Task: estimate the r²SCAN result for Ga1 Nd1 Ni1(101) surface in Pnma (no spin).
Answer: surface energy σ 1.0 J m-2

Task: estimate the r²SCAN result for Sc5 Tl4 in P6_3/mcm.
Answer: volume 23 A^3/atom

Task: estimate the r²SCAN result for Cd1 La2 Pd3 in Pnma.
Answer: density 8.70 g/cc, energy relative to the most stable decomposition products 25 meV/atom, cohesive energy 4.32 eV/atom and electronic DOS g(EF) 0.43 per eV per atom

Q: What does HSE06+D3 give for ordered In0.125Ga0.875Sb in F-43m?
A: The calculated E_gap with SO coupling is 0.56 eV, the density is 5.78 g/cc and the energy relative to the most stable decomposition products is 12 meV/atom.

Q: What does r²SCAN give for the (011) surface of BaIr2Si2 in P21/c?
A: The molecular CH4 adsorption energy (DFT, r2SCAN) is -0.14 eV.

Task: estimate the r²SCAN result for Au1 K3 Sn4 in Pmmn.
Answer: enthalpy of formation -0.4 eV/atom

Task: estimate the HSE06 with spin-orbit coupling where it matters, at 300 K result for Cd1 Ga1 Sb1 Te1 in Pmn2_1 (carriers: holes).
Answer: m*_DOS,h (HSE06) 0.30 m_e

Q: What does r²SCAN give for Co_{i} in N5 Ti4 in I4/m?
A: The single-atom cobalt binding energy in the host is 0.42 eV, the volume occupied by a single inserted Co atom is 2.1 Å3 and the change in total cell magnetisation on addition of one cobalt atom is 2.98 μ_B.

Q: What does an optimally tuned hybrid (PBE-based) give for Mg1 O4 Sn1 Zn1 in Imma?
A: The tuned percentage of short-range HF exchange is 28.7 % and the spread Ω of the Wannier function used in the optimal tuning is 0.93 Å².

Q: What does HSE06 give for Ba2 In2 O5 in Ima2?
A: The calculated Eg is 2.2 eV.
In experiments on Ba2 In2 O5 (Ima2), the optical gap is 2.94 eV (at an unstated temperature, by diffuse reflectance spectroscopy, on a polycrystal).

Q: What does r²SCAN give for Hf2Zn3Al3 in Pmmm?
A: The enthalpy of formation is -0.4 eV/atom.
In the lab, Hf2Zn3Al3 (alloy, Pm-3m) shows a formation enthalpy of -360.8 kJ/mol, or -0.4674 eV/atom (300 K, direct drop calorimetry).

Task: estimate the r²SCAN result for a neutral Bi vacancy in BiAsS3 in Pna21.
Answer: net magnetic moment of the vacancy supercell relative to the pristine supercell 1 μ_B

Q: What does r²SCAN give for As2 O1 Zr6 in C2/m?
A: The magnetization M is 0.0 μB per atom.

Task: estimate the r²SCAN+U+rVV10 result for Fe2 Hg1 O4(311) surface in Fd-3m (remark: perhaps lowered by a distortion).
Answer: surface energy σ 1.2 J m-2

Task: estimate the HSE06 result for Ag1 Al3 As2 Te2 in P-4m2.
Answer: calculated Eg 1.6 eV

Task: estimate the r²SCAN+rVV10 result for L11 PdPt(02-21) surface in R-3m.
Answer: surface energy σ 2.2 J m-2

Task: estimate the r²SCAN result for Pd1 Pr1 Sn1 in Pnma (remark: 4f moments left out).
Answer: magnetization M 0.0 μB per atom

Task: estimate the r²SCAN result for ordered Sc0.5In0.5N in Pmc2_1.
Answer: enthalpy of formation -1.0 eV/atom

Task: estimate the HSE06 result for BaPo in Fm-3m.
Answer: magnetization M 0.0 μB per atom

Q: What does r²SCAN give for Ni3 Pt7(11-2) surface in C2/m?
A: The molecular H2O adsorption energy (DFT, r2SCAN) is -0.67 eV.

Task: estimate the r²SCAN, with the LDA for the positron result for C2 Ga1 Hf3 in P6_3/mmc (remark: may be too short).
Answer: defect-free positron lifetime τ_bulk 138 ps

Task: estimate the r²SCAN result for In2 Na2 S6 Si1(110) surface in Cc.
Answer: surface energy σ 0.4 J m-2

Q: What does DD-r²SCANH with spin-orbit coupling give for ordered Cd0.5Zn0.5Te0.25Se0.75 in C2?
A: The calculated Eg is 1.9 eV.

Q: What does r²SCAN give for a dilute Cl solute in HfTi4N6 in Cmcm?
A: The heat of solution of chlorine on the nitrogen sublattice is 1.14 eV, the solution energy of Cl on the N site at saturation is 3.16 eV and the Cl_N defect relaxation volume ΔV_rel is 9.3 Å3.

Task: estimate the r²SCAN+U ΔSCF, scaled to measurement result for Ba3 O1 Se2 in C2/c.
Answer: estimated position of the lowest-energy 4f–5d absorption of trivalent cerium 2.51 eV

Task: estimate the r²SCAN+rVV10 result for Ga1 Sb1 Te1 Zn1 in Pmn2_1.
Answer: calculated Eg 1.1 eV

Task: estimate the r²SCAN+U result for Ca2CrO4 in Pbca.
Answer: density 3.96 g/cc and energy relative to the most stable decomposition products 29 meV/atom

Q: What does r²SCAN+rVV10 give for Ge3 Mg2 O8 in C2/m?
A: The volume is 10 A^3/atom.

Q: What does r²SCAN give for the (201) surface of Pr2ScSi2 in P4/mbm?
A: The work function Φ is 3.5 eV.

Task: estimate the r²SCAN+rVV10 result for Nd4 O4 Se3 in Amm2.
Answer: B0 91 GPa

Q: What does r²SCAN give for Al1 Co2 Gd2 in Immm?
A: The B0 is 79 GPa.

Task: estimate the r²SCAN result for Ca5 Sn2 in Cccm.
Answer: magnetization M 0.0 μB per atom